DFT results

r²SCAN predicts that Mg2SnSe3 (P-3m1) has a directionally averaged hole effective mass (harmonic mean) of 0.358 m₀. PBEsol predicts that Ba2YInSe5 (Cmc2_1) (+4.5% biaxial strain in the (001) plane, other dimensions held) has a calculated bandgap energy of 0.94 eV. As measured, unstrained Ba2YInSe5 (Cmc21) has a band gap of 2.31 eV (powder, diffuse reflectance). rev-vdW-DF2 gives GeBi3SbSe7 (P3m1) a calculated density of 6.923 g/cm3, a mean nearest-neighbor separation of 2.875 Å, a lattice parameter a of 4.117 Å, a unit-cell parameter c of 22.45 Å and a mean first-shell distance ⟨R⟩ for the Se site of 2.942 Å. GW (G₀W₀@PBE) gives ScGaB2N4 (P-42m) (-0.8% uniaxial strain along [110]) a calculated lowest direct bandgap of 3.737 eV. PBE0@PBE gives YAgSTe (Pmm2) (+2% biaxial strain in the (001) plane, other dimensions held) a calculated lowest direct bandgap of 2.112 eV. GW (G₀W₀@PBE) predicts that K2NaAsCl6 (Fm-3m) (at 1 GPa) has a calculated lowest direct bandgap of 5.139 eV. rev-vdW-DF2 predicts that GaB5N3P3 (P3m1) (at 4.5 GPa) has a volume per atom of 9.5 Å3/atom. r²SCAN predicts that MoGeSi (I4mm) (-0.75% uniaxial strain along [001]) has a D(E) averaged from about 0.2 eV below to about 0.2 eV above EF of 0.080 states/eV per atom.